DFT results

Q: What does HSE06 give for rhombohedral RhAgS2 (space group R3m)?
A: The theoretical direct band gap is 1.827 eV and the ΔE relative to R-3m is 48.13 meV atom⁻¹.

Q: What does HSE06 give for rhombohedral TiBi2PbO6 (space group R3)?
A: The theoretical direct band gap is 3.677 eV.

Q: What does HSE06 give for IrGaS (space group Pmn21)?
A: The lowest ω_opt(Γ) (< 0 if imaginary) is 96.35 cm-1.

Task: estimate the HSE06 result for tetragonal CdKP (space group P4/nmm).
Answer: theoretical direct band gap 1.232 eV

Task: estimate the PET-OMat-S (machine-learned potential) result for orthorhombic Zr4N (space group Cmmm).
Answer: lowest ω_opt(Γ) (< 0 if imaginary) -73.54 cm-1

Q: What does PBEsol give for TiSi4C5 (space group Imm2)?
A: The lowest ω_opt(Γ) (< 0 if imaginary) is 171.5 cm-1.

Q: What does WC give for rhombohedral Lu4Ba3O9 (space group R32) (under +5.4% shear between [11-20] and [1-100])?
A: The theoretical band gap Eg is 3.07 eV.
As measured, unstrained Lu4Ba3O9 (R3) has a band gap of 5.64 eV (powder, diffuse reflectance).

Q: What does PBEsol give for tetragonal BiCuLi2S4 (space group I-42m)?
A: The volume is 21.0 Å^3/atom.

Task: estimate the HSE12 result for hexagonal GaInNiZr6 (space group P-6).
Answer: longitudinal acoustic velocity (polycrystalline average) 5.386 km/s, speed of sound (shear waves, polycrystal) 3.048 km/s and elastic Debye temperature θD 367.2 K

Task: estimate the optB88-vdW result for BaSnZnSb2 (space group Cmc21).
Answer: density of electronic states g(E) within roughly 0.2 eV on either side of the Fermi level 0.143 states/eV per atom

Q: What does r2SCAN give for orthorhombic ordered In0.5Al0.5P0.5As0.5 (space group Pmm2)?
A: The volume is 24.2 Å^3/atom.

Task: estimate the PBEsol result for orthorhombic ordered WSi0.75Ge1.25 (space group Imm2) (at p = 10 GPa).
Answer: density of electronic states g(E) within roughly 0.4 eV on either side of the Fermi level 0.197 states/eV per atom

Task: estimate the r²SCAN+rVV10 result for monoclinic SiC2O4 (space group C2/c).
Answer: ρ_calc 2.151 g/cm3, avg. NN distance rNN 1.331 angstrom, a-axis length 10.64 angstrom, cell parameter along the b axis 4.888 angstrom, c lattice constant 8.580 angstrom and lattice angle β of the conventional cell 126.5 °

Q: What does r2SCAN give for tetragonal ordered GaP0.2As0.8 (space group I-4m2) (ε_biax = +1.6% in the (001) plane, all other strains zero) (remark: without LO-TO splitting)?
A: The highest-frequency Γ mode without LO–TO splitting is 344 cm-1.

Q: What does SOGGA11 give for AuGaTe2 (space group I-42d) (+3.6% uniaxial strain along [110])?
A: The volume is 32.0 Å^3/atom.

Task: estimate the r2SCAN result for monoclinic SnZr2S6 (space group C2/m).
Answer: directionally averaged hole effective mass (harmonic mean) 0.942 m₀

Q: What does PBEsol give for B19 AuTi (ε_biax = +1.5% in the (001) plane, all other strains zero) (remark: doubtful: the average over energy may be far from the value at the Fermi level itself, and can even change the other way)?
A: The density of electronic states g(E) within roughly 0.2 eV on either side of the Fermi level is 1.021 states/eV per atom.

Task: estimate the r2SCAN result for monoclinic Cu6Pt3NiCo2 (space group C2/m).
Answer: formation energy per atom 0.01 eV/atom

Q: What does PET-MAD-S 1.6 (machine-learned potential) give for Mg2Cd5STe6 (space group R3m) (+2.4% biaxial strain in the (0001) plane, other dimensions held) (remark: without LO-TO splitting)?
A: The highest-frequency Γ mode without LO–TO splitting is 346 cm-1.

Q: What does SOGGA give for SrGe2Cl6 (space group C2/m)?
A: The effective mass of electrons is 0.60 m₀.

Q: What does BEEF-vdW give for cubic AlAuTi (space group F-43m)?
A: The formation energy per atom is -0.31 eV/atom.

Q: What does r2SCAN give for orthorhombic CrTi2Mo3V6 (space group Immm)?
A: The ρ_calc is 7.229 g/cm3, the avg. NN distance rNN is 2.580 angstrom, the a-axis length is 4.303 angstrom, the cell parameter along the b axis is 6.136 angstrom, the c lattice constant is 12.90 angstrom and the Cr–neighbour distance averaged over the 8 closest atoms is 2.559 angstrom.

Task: estimate the r²SCAN+D3(BJ) result for hexagonal SnWS4 (space group P-6m2) (remark: doubtful: the gap is so narrow that the bands may be crossed or inverted).
Answer: theoretical direct band gap 1.303 eV

Task: estimate the MACE-MPA-0 (machine-learned potential) result for L12 CoNi3 (space group Pm-3m).
Answer: lowest ω_opt(Γ) (< 0 if imaginary) 188.1 cm-1

Q: What does PBEsol give for CuVN2 (space group R-3m)?
A: The volume is 8.9 Å^3/atom.

Task: estimate the MACE-MPA-0 (machine-learned potential) result for tetragonal GaZn3Sr (space group I4mm).
Answer: bulk modulus B0 47 GPa

Task: estimate the r2SCAN result for orthorhombic RuIrW2 (space group Cmmm).
Answer: density of electronic states g(E) within roughly 0.2 eV on either side of the Fermi level 0.722 states/eV per atom, ħω_p (directional average) 7.744 eV and direction-averaged ρλ 6.053 10⁻¹⁶ Ω m²

Q: What does PBEsol give for monoclinic ordered In0.75Al0.25As0.5Sb0.25P0.25 (space group Cm)?
A: The volume is 27.5 Å^3/atom.

Task: estimate the MACE-MPA-0 (machine-learned potential) result for orthorhombic TlAgSTe (space group I2_12_12_1).
Answer: volume 30.9 Å^3/atom

Task: estimate the TPSS result for Cd2MgS2Te (space group Imm2).
Answer: effective mass of electrons 0.16 m₀

Q: What does HSEsol give for orthorhombic ordered W0.5Mo0.5PtAl2 (space group Pmmm)?
A: The theoretical band gap Eg is 0.00 eV.

Task: estimate the DD-PBE0 result for tetragonal SrC2 (space group P4_2/mnm).
Answer: theoretical direct band gap 4.645 eV